Simulation summary

compound  symmetry  system  method  remark  result  experiment
orthorhombic TaRh  Pmma, orthorhombic  -  PET-OMat-S (machine-learned potential)  -  atomic volume 16.0 Å³/atom  -
tetragonal BaNiPdP<sub>4</sub>  I-4m2, tetragonal  ε = -1.5% along [100], all other strain components zero  HSE06  -  density of states N(E) averaged over approximately E<sub>F</sub> ± 0.2 eV 0.235 states/eV per atom; energy difference ΔE with respect to the unstrained lattice 1.661 meV atom⁻¹; uniaxial stress (tension positive) -2.038 GPa  -
stannite Cu<sub>2</sub>ZnGeSe<sub>4</sub>  -  P = 2 GPa  r²SCAN  -  atomic volume 21.2 Å³/atom  Cu2ZnGeSe4 (I-42m) at ambient pressure: volume = 21.73 Å³/atom (diffraction)
monoclinic CdBH<sub>5</sub>  C2/c, monoclinic  biaxially strained by -1% in the (001) plane  LDA  -  calculated band gap E<sub>g</sub> 2.00 eV  -
MnZn3Te2Se2  Cmm2  -  vdW-DF-cx  not the ground state; doubtful: it includes the strain energy of another functional's geometry  formation energy per atom -0.36 eV per atom  -
trigonal ordered Hf<sub>0.8</sub>Ti<sub>0.2</sub>SeTe  P3m1, trigonal  -  r2SCAN-L  -  density of states N(E) averaged over approximately E<sub>F</sub> ± 0.4 eV 0.284 states/eV per atom  -
La2FeCoO6  R-3  -  PBEsol  -  formation energy per atom -2.47 eV per atom  -
monoclinic C<sub>10</sub>H<sub>8</sub>  P2<sub>1</sub>/c, monoclinic  P = 0.5 GPa  PBEsol+D3  -  calculated E<sub>g</sub>^dir 3.105 eV  C10H8 (P21/c) at ambient pressure: band gap = 5.5 eV (upper end of the quoted range of measured gaps)
monoclinic ordered Zr<sub>2</sub>FePtSb<sub>0.5</sub>As<sub>1.5</sub>  C2, monoclinic  biaxially strained by -1.5% in the (100) plane  PBEsol+DMFT  -  largest local d moment surviving at long times in the paramagnet 0.000 μB; largest instantaneous d-shell magnetic moment 1.668 μB  -
hexagonal Lu<sub>3</sub>O  P6<sub>3</sub>22, hexagonal  -  HSE06  -  frequency of the lowest Γ-point optical mode (negative values denote imaginary frequencies) 68.95 cm-1  -
monoclinic ordered CsK<sub>0.5</sub>Rb<sub>0.5</sub>Se<sub>3</sub>  Cm, monoclinic  -  PET-OMAD-S (machine-learned potential)  -  atomic volume 33.3 Å³/atom  -
triclinic C<sub>10</sub>H<sub>4</sub>Cl<sub>2</sub>N<sub>2</sub>S  P-1, triclinic  P = 3 GPa  r2SCAN+D3(BJ)  doubtful  harmonic mean of the directional hole effective masses 1.102 m_e  -
tetragonal TiSiC<sub>2</sub>  P-4m2, tetragonal  -  r²SCAN  -  harmonic mean of the directional hole effective masses 1.236 m_e  -
tetragonal LaCu<sub>2</sub>O<sub>4</sub>  I4<sub>1</sub>/a, tetragonal  -  HSE06  -  density of states N(E) averaged over approximately E<sub>F</sub> ± 0.4 eV 0.119 states/eV per atom; spin polarisation near the Fermi level 100 %; maximum local spin moment 0.484 μB  -
tetragonal Hf<sub>4</sub>CrCN<sub>4</sub>  I4mm, tetragonal  -  PBEsol  -  magnetization M 0.28 μB/atom  -
rhombohedral CaCuCl<sub>6</sub>  R-3, rhombohedral  -  r²SCAN  -  magnetization M 0.16 μB/atom  -
cubic MoMnFeZn  F-43m, cubic  -  PBEsol  without LO-TO splitting  ω<sub>max</sub>(Γ) 260 cm-1  -
monoclinic Ag<sub>2</sub>MgSnSTe<sub>3</sub>  Cc, monoclinic  -  r²SCAN  -  atomic volume 30.9 Å³/atom  -
trigonal ordered Sr<sub>0.5</sub>Ca<sub>0.5</sub>O  P-3m1, trigonal  P-3m1 configuration, 25% heteroatomic pairs  HSE06  -  calculated band gap E<sub>g</sub> 4.62 eV  -
Ag2Al2S2TeSe  P1  P1 order with 58% unlike pairs  LAK  doubtful: it includes the strain energy of another functional's geometry  energy relative to the P1 ordering with 67% unlike pairs 85.31 meV atom⁻¹  -
monoclinic Ir<sub>4</sub>BSi  C2/m, monoclinic  -  r2SCAN+rVV10  doubtful: it includes the strain energy of another functional's geometry  formation energy per atom -0.22 eV per atom  -
B6P5As  Cm  +3.38% shear strain between [001] and [010]  PBEsol+D3(BJ)  -  calculated E<sub>g</sub>^dir 1.390 eV  -
rhombohedral BeHgS4Zn2  R3m  -  HSE06  -  calculated E<sub>g</sub>^dir 2.128 eV; harmonic mean of the directional hole effective masses 0.556 m_e  -
monoclinic In<sub>2</sub>GaAs<sub>3</sub>  C2/m, monoclinic  cell parameters taken from In<sub>2</sub>GaSb<sub>3</sub>  PBEsol  -  R(589 nm) 61.37 %; real refractive index (589 nm) 3.670; extinction coefficient k at 589 nm 4.023; real refractive index (193 nm) 0.768; extinction coefficient k at 193 nm 2.058  -